According to DFT-r2SCAN, rhombohedral K2MnIrO6 (potassium manganese iridium oxide) [R3] has a volume of 14.0 Å³ per atom. At the DFT-PBE level, tetragonal KSrMn2Sb4 (potassium strontium manganese antimonide) [P4mm] shows a formation energy of -0.34 eV per atom. According to r2SCAN+U, Mn2FeAsO6 [R3] has a magnetic moment of 0.50 μB per atom. According to DFT-HSE06, monoclinic NaAgC2N2 [C2/c] has a calculated band gap of 3.70 eV. According to r2SCAN+rVV10, cubic CsCdP (cesium cadmium phosphide) [P2_13] has a magnetic moment of 0.00 μB per atom. Measurements on Rb2Pt3S4 (Fmmm) find a volume of 25.59 Å³/atom (diffraction). According to DFT-PBE, Rb2Pt3S4 [Fmmm] has a volume of 26.6 Å³ per atom. At the r2SCAN fit to orders level, rhombohedral Bi2Mn2Se5 (bismuth manganese selenide) [R-3m] (transition: Néel) shows a Curie-Weiss temperature by the fit to orders of -1844 K. According to r2SCAN+rVV10, triclinic LiThI4 (lithium thorium iodide) [P-1] has a density of 5.72 g/cm³, an energy above competing phases of 11 meV/atom, a cohesive energy of 3.65 eV/atom and a states at Fermi level of 0.13 per eV per atom. According to r2SCAN+U, orthorhombic titanium(III) oxyfluoride [Pna2_1] (remark: the magnetic order is undecided) has a largest atomic moment of 0.71 μB, a magnetisation of 0.34 T and a lead of parallel spins over the best other order of 0.0 meV per magnetic atom. At the DFT-r2SCAN level, hexagonal Co-Pd compound Co5Pd [P-62m] shows a magnetic moment of 1.57 μB per atom. According to DFT-r2SCAN, hexagonal LiMoB4 (lithium molybdenum boride) [P6/mmm] has a formation energy of -0.33 eV per atom. At the DFT-PBE level, orthorhombic YRe2B6 (yttrium rhenium boride) [Immm] shows a magnetic moment of 0.00 μB per atom. According to r2SCAN+U+rVV10, monoclinic cobalt manganite [Cm] has a volume of 10.7 Å³ per atom. At the DFT-r2SCAN level, FeRh2 [I4/mmm] shows a calculated band gap of 0.00 eV. According to DFT-r2SCAN, cubic Mn3CoGe (manganese cobalt germanide) [P2_13] has a formation energy of -0.14 eV per atom. At the DFT-PBEsol level, orthorhombic Ti2VH7 (titanium vanadium hydride) [Cmcm] shows a density of 4.20 g/cm³ and a states at Fermi level of 0.34 per eV per atom. At the r2SCAN+rVV10 level, LuCuSe2 [P21/c] shows a Debye mean of the sound speeds of 2.41 km/s, a highest sound speed in any direction of 4.38 km/s, a lowest sound speed in any direction of 1.74 km/s, an acoustic impedance of a polycrystal of 32.8 MRayl and a least lattice thermal conductivity at 300 K by Cahill's model of 0.59 W/(m K). At the DFT-PBEsol level, hexagonal tin monophosphide [P6_3/mmc] (compare: mixture) shows a band gap in PBEsol of 0.00 eV. At the r2SCAN+rVV10 level, RhSCl [R3m] shows a volume of 19.2 Å³ per atom. According to DFT-r2SCAN, La3MnN3 [Cmcm] has a volume of 17.9 Å³ per atom. At the DFT-PBE level, tetragonal MnZrSiH [P4/nmm] (non-spin-polarized) shows a shear modulus of 47 GPa and a Young's modulus of 127 GPa. According to DFT-r2SCAN, rhombohedral K-Au-Bi compound K3Au3Bi2 [R-3m] has an electronic permittivity by r2SCAN of 11.96. According to DFT-HSE06, trigonal MgMn5Te8 (magnesium manganese telluride) [P-3m1] has a largest atomic moment of 4.57 μB, a magnetisation of 0.15 T and a lead of parallel spins over the best other order of -78 meV per magnetic atom. According to DFT-r2SCAN, triclinic Bi2B3O10P [P1] has a mass that the first step gives off as O2 of 3.7 %. At the r2SCAN+rVV10 level, rhombohedral Mg4ZnS5 (magnesium zinc sulfide) [R-3m] shows a magnetic moment of 0.00 μB per atom. At the DFT-HSE06 level, tetragonal MgCa2H4Te [P4/mmm] shows a calculated band gap of 0.33 eV. At the DFT-r2SCAN level, hexagonal Hf3Nb2Ga3Si (hafnium niobium gallium silicide) [P6_3/mcm] shows a density of 10.09 g/cm³, a cohesive energy of 5.60 eV/atom and a states at Fermi level of 0.56 per eV per atom. At the DFT-r2SCAN level, cubic Ni-Be compound Ni3Be [Pm-3m] shows a formation energy of -0.15 eV per atom. According to r2SCAN+U+rVV10, monoclinic MoCs2ICl5 [C2] has a density of 3.80 g/cm³ and an energy above competing phases of 61 meV/atom. At the DFT-HSE06 level, cubic cesium hexafluoroarsenate [F-43m] shows a magnetic moment of 0.00 μB per atom. At the r2SCAN+rVV10 level, tetragonal Ca5B3CN5 [I4mm] shows a formation energy of -1.21 eV per atom. According to DFT-PBE, hexagonal Fe6GeAs2 [P-62m] has a largest atomic moment of 2.24 μB, a magnetisation of 1.17 T, a size of the spin polarisation at Fermi level of 72 % and a lead of parallel spins over the best other order of 71.7 meV per magnetic atom.